NbNi2Zn3 [P4/mmm], point defect Pt_Ni, substitution level 1/8
functional: PBEsol
energy of substitution: -0.54 eV

3R β-CuCNS, point defect Cd_Cu, 6.25% Cd doping
functional: r2SCAN
theoretical max. energy gap near E_F: 1.220 eV
theoretical electronic gap between occupied and empty levels: 0.597 eV
observed: CuCNS (β, R3m): optical gap = 3.6 eV (p-type, absorption edge at 345 nm, diffuse reflectance)

InSb2Se(100) [P-1], 8.0 Å slab
functional: TASK
CBM depth below vacuum: 4.21 eV

ErPd2Sn, (110)-oriented slab, ~9 Å thick, outermost Er replaced by Y
functional: PBEsol
mean NN distance: 2.783 angstrom
vertical height h between the lowest and highest atoms: 7.631 angstrom
substituent–host nearest-neighbor distance in the film: 2.788 angstrom

Ca3SeTe2 [P-3m1]
functional: LDA
V/N: 27.9 Å³/atom

SrAu8Ag3 [Cm]
functional: HISS
mean density of states in a window of roughly ±0.4 eV centred on E_F: 0.196 states/eV per atom

Ti2Ni2Sn [P42/mnm], (100) surface, 13.5 Å film
functional: HSE06
mean density of states in a window of roughly ±0.2 eV centred on E_F: 0.416 states/eV per atom

Nb3Si2 [P4/mbm]
functional: rVV10
mean density of states in a window of roughly ±0.4 eV centred on E_F: 0.594 states/eV per atom

Ag2GaBS4(100) [I-4], 11.0 Å slab
functional: PBEsol
surface energy per unit area: 0.73 J/m²

TaNbCo3Cu [R3m], point defect Hf_Ta, substitution level 1/4
functional: PBEsol
mean density of states in a window of roughly ±0.4 eV centred on E_F: 1.318 states/eV per atom

Pd5AuAl6 [P2/m], neutral point defect V_Al (next to 6 Al, 2 Au and 6 Pd), supercell size: 24 atoms
functional: r2SCAN
mean density of states in a window of roughly ±0.4 eV centred on E_F: 0.309 states/eV per atom

In3PAs2 [P3m1], neutral point defect V_As (site 1 of 4), supercell size: 48 atoms
functional: HISS
theoretical max. energy gap near E_F: 0.359 eV
theoretical electronic gap between occupied and empty levels: 0.000 eV
observed: undoped In3PAs2 (alloy, F-43m): band gap = 0.7 eV (0 K, transmission edge and photoluminescence)

K2TiFeO6 [P4mm], neutral point defect V_O (next to 1 Fe), supercell size: 40 atoms
functional: PBEsol
mean density of states in a window of roughly ±0.4 eV centred on E_F: 0.283 states/eV per atom
spin polarization near the Fermi level: 14.97 %
net magnetic moment of the simulation cell (spin only): 12.36 μB
highest spin moment of any atom: 2.961 μB

LaMnSbO6(11-20) [P312], 10.2 Å slab
functional: r2SCAN+rVV10
net magnetic moment μ: 0.33 Bohr magnetons per atom

PdCu5Ag3 [Imm2]
functional: EAM (force field)
Voigt–Reuss–Hill shear modulus: 20.40 GPa
Young's modulus (Voigt–Reuss–Hill average): 57.96 GPa
largest normal-mode wavenumber at the simulation cell's Brillouin-zone center: 199.4 cm⁻¹
excess enthalpy over a mechanical mixture of I4/mmm PdCu8 and I4/mmm PdAg8: 47.59 meV per atom
Poisson's ratio ν_H in the Hill approximation: 0.421
polycrystalline P-wave velocity: 3.930 km/s

Cd2GeAs4 [Pnma]
functional: PET-OMAD-S+D3(BJ) (machine-learned potential)
enthalpy of formation: 0.00 eV per atom

Ca3Cu2Ga9 [Immm], Si substituting for Ga (6-fold site), 2.78% Si
functional: r2SCAN+SOC
mean density of states in a window of roughly ±0.4 eV centred on E_F: 0.264 states/eV per atom

Fe3CoNi, (11-20)-oriented slab, ~7 Å thick, outermost Fe replaced by Ru
functional: PBEsol
remark: doubtful
E_vac − E_F: 4.58 eV

ZrTiFe2Ir2Al2 [P-4m2], point defect Zn_Fe, substitution level 1/8
functional: HSE06
theoretical max. energy gap near E_F: 1.507 eV
theoretical electronic gap between occupied and empty levels: 1.507 eV

Sn3Ge5Si6 [P1]
functional: LDA
theoretical electronic gap between occupied and empty levels: 0.000 eV

BaInVF6 [P3m1]
functional: optB88-vdW
highest spin moment of any atom: 1.807 μB

Al7P5As2 [R3m], neutral point defect V_As (site 1 of 2), pure-element reservoirs, 56-atom supercell
functional: PBEsol
defect formation enthalpy ΔH_f: 3.60 eV

LaMo11Ir4 [P1], middle pair
functional: optB88-vdW
remark: doubtful: the cells may differ in a second way, such as a distortion that only some of them made, so their differences needn't come from the stated change
mean density of states in a window of roughly ±0.4 eV centred on E_F: 1.020 states/eV per atom

MgRhF6 [R-3], point defect Bi_Rh, substitution level 1/4
functional: r2SCAN+D3(BJ)
remark: doubtful: the cell isn't fully relaxed
energy of substitution: -1.89 eV

Ag7Cu3 [R-3m]
functional: SOGGA
mean density of states in a window of roughly ±0.4 eV centred on E_F: 0.290 states/eV per atom

BaLaNi2As2 [P-3m1]
functional: PBEsol+DMFT
largest persistent d-electron local moment in the paramagnet: 0.103 μB
largest instantaneous d-electron local moment: 0.968 μB

Ca4In2Ga2P3N [I4mm]
functional: MGGAC
remark: doubtful
mean density of states in a window of roughly ±0.4 eV centred on E_F: 0.213 states/eV per atom

A15 Mo3Al, point defect Pd_Mo, substitution level 1/24
functional: r2SCAN
energy of substitution: 1.03 eV

NaSrGaF6 [P312], neutral F vacancy, 27-atom cell
functional: PBEsol
net magnetic moment of the simulation cell (spin only): 1 μB
highest spin moment of any atom: 0.146 μB

Ba3Hf2MnO9 [P-3m1], neutral O vacancy (next to 1 Hf and 1 Mn), 30-atom cell, from the pure elements
functional: HSE06
defect formation enthalpy ΔH_f: 3.06 eV

BaMg6Zn4 [P-6m2], Sn substituting for Zn (8-fold site), 1 in 12
functional: PBEsol
mean density of states in a window of roughly ±0.4 eV centred on E_F: 0.384 states/eV per atom

Ca2Ni3GaGe4 [P-4m2], neutral point defect V_Ni (5-fold site), supercell size: 30 atoms
functional: LDA
mean density of states in a window of roughly ±0.4 eV centred on E_F: 0.458 states/eV per atom